Q: What does PBEsol give for Fe6Co4MnNi in C2/m (remark: without LO-TO splitting)?
A: The ω_max(Γ) is 317 1/cm.

Task: estimate the LDA result for ScInS2 in R-3m, #166 (remark: doubtful: it includes the strain energy of another functional's geometry).
Answer: formation energy from the elements -1.41 eV per atom

Q: What does PBEsol give for Cs2CuAuCl6 in I4/mmm, #139 (remark: without LO-TO splitting)?
A: The ω_max(Γ) is 372 1/cm.

Q: What does PBEsol give for YAgS2 in P-42_1m, #113?
A: The harmonic mean of the directional hole effective masses is 0.627 m_0, the shear modulus (VRH average) is 32.90 GPa, the Young's modulus (Voigt–Reuss–Hill average) is 85.47 GPa, the C11 is 112.6 GPa, the C12 is 58.14 GPa and the C13 is 51.17 GPa.

Task: estimate the optB88-vdW result for Nb2MoZn in P4/mmm (-2.25% uniaxial strain along [110]).
Answer: mean atomic volume 16.4 Å3/atom

Q: What does PBEsol give for Sc3CoIrSn in I4/mmm?
A: The ρ is 7.853 g cm⁻³, the average nearest-neighbor distance ⟨d_NN⟩ is 2.775 Å, the length of lattice vector a is 4.396 Å, the unit cell dimension c is 22.09 Å, the mean separation ⟨d⟩ between iridium and its 13 closest neighbors is 2.882 Å and the mean separation ⟨d⟩ between cobalt and its 13 closest neighbors is 2.882 Å.

Task: estimate the PBEsol result for NbV2In3 in C2/m.
Answer: K_0 136 GPa

In the lab, MoSe2 (bilayer, P63/mmc) shows a highest zone-centre phonon of 354 cm⁻¹ (few layers, 2 layers, 4 K, near-resonant Raman).
Q: What does LDA give for 3R-molybdenum diselenide in R3m, #160 (-2% [11-20] uniaxial strain) (remark: without LO-TO splitting)?
A: The ω_max(Γ) is 350 1/cm.

Experimentally, RuAl (Pm-3m) has a volume of 13.39 Å³/atom (diffraction).
Q: What does PBEsol give for ruthenium aluminide in P4mm, #99?
A: The mean atomic volume is 13.4 Å3/atom.

Task: estimate the r²SCAN result for MoSi3C4 in P3m1, #156.
Answer: formation energy from the elements -0.06 eV per atom

Q: What does AM05 give for HgAuBi2As2 in Pm, #6?
A: The mean atomic volume is 24.2 Å3/atom.

Task: estimate the HSE06 result for Ge2PtS6 in C2/m.
Answer: calculated minimum direct band gap 1.875 eV

Q: What does HSE06 give for Zn2CuAs in Fm-3m?
A: The formation energy from the elements is 0.19 eV per atom.

Task: estimate the r²SCAN result for aluminium tantalate in F-43m, #216 (at the lattice parameters of GaTaO4).
Answer: low-frequency dielectric constant 3.6

Measurements on AuSn2 (ε, Pbca) find a formation enthalpy of -42.43 kJ/mol (273 K).
Task: estimate the MS2 result for AuSn2 in R-3m, #166 (remark: doubtful: it includes the strain energy of another functional's geometry).
Answer: formation energy from the elements -0.16 eV per atom

Task: estimate the LAK result for ordered MgS0.2Se0.8 in R3m, #160.
Answer: conduction-band effective mass 0.25 m_0

Q: What does PBEsol give for NbVF6 in I4/mmm, #139?
A: The mean atomic volume is 15.7 Å3/atom.

Q: What does PBEsol give for WRuN in C2/m, #12?
A: The formation energy from the elements is -0.01 eV per atom.

Task: estimate the LC-ωPBE result for Ba4Ge3O10 in I4/mmm, #139 (-0.75% [110] uniaxial strain).
Answer: calculated minimum direct band gap 7.738 eV, total energy per atom referenced to zero strain 0.652 meV atom⁻¹ and uniaxial stress (+ tensile, − compressive) -2.181 GPa

Q: What does HSE06 give for TiOs2Pb in Fm-3m (remark: doubtful)?
A: The calculated minimum direct band gap is 0.566 eV.

Task: estimate the OFR2 result for Pd2P in Fm-3m, #225.
Answer: mean atomic volume 15.2 Å3/atom

Task: estimate the rVV10 result for Nb3MoS8 in R3m, #160 (biaxially strained by -3% in the (0001) plane).
Answer: min. optical phonon freq. at Γ (imag. as negative) 78.80 1/cm

Q: What does PBEsol+SOC give for MnIr2Ga in P4/mmm, #123?
A: The magnetization M is 0.99 Bohr magnetons per atom.

Task: estimate the PBEsol result for InAl5N6 in P3m1, #156.
Answer: mean atomic volume 11.2 Å3/atom

Q: What does HSEsol give for TmBi2O4I in P4/mmm, #123?
A: The magnetization M is 0.25 Bohr magnetons per atom.

Task: estimate the HISS result for ordered Mg0.2Cd0.4Zn0.4O in R3m, #160 (biaxially strained by +2% in the (10-10) plane).
Answer: mean atomic volume 13.5 Å3/atom

Task: estimate the PBEsol result for Al4NP3 in Amm2, #38 (biaxially strained by +1.5% in the (001) plane).
Answer: length of lattice vector a 3.715 Å, length of lattice vector b 7.495 Å, unit cell dimension c 10.17 Å, ρ 2.520 g cm⁻³, average nearest-neighbor distance ⟨d_NN⟩ 2.151 Å and d_min(N–first shell) 1.973 Å

Task: estimate the MACE-MPA-0 (machine-learned potential) result for ordered ScPt2Zn0.5Cd0.5 in Cmmm, #65.
Answer: mean atomic volume 16.8 Å3/atom

Task: estimate the r²SCAN result for ordered Ba0.5Sr0.5As in P-6m2, #187.
Answer: min. optical phonon freq. at Γ (imag. as negative) 91.32 1/cm

Q: What does PBEsol give for Mg2PbSiAs4 in I-4, #82?
A: The C13 is 44.20 GPa, the C33 is 65.60 GPa, the C44 is 31.22 GPa, the Poisson's ratio (Voigt–Reuss–Hill average) is 0.318, the longitudinal sound velocity v_l (polycrystalline) is 4.198 km/s and the polycrystalline shear wave velocity is 2.167 km/s.

Task: estimate the HSE06 result for Y2SbTe in R-3m, #166.
Answer: min. optical phonon freq. at Γ (imag. as negative) 115.6 1/cm

Task: estimate the r²SCAN result for Ti2WIn in P4/mmm, #123 (+3% [110] uniaxial strain) (remark: without LO-TO splitting).
Answer: ω_max(Γ) 294 1/cm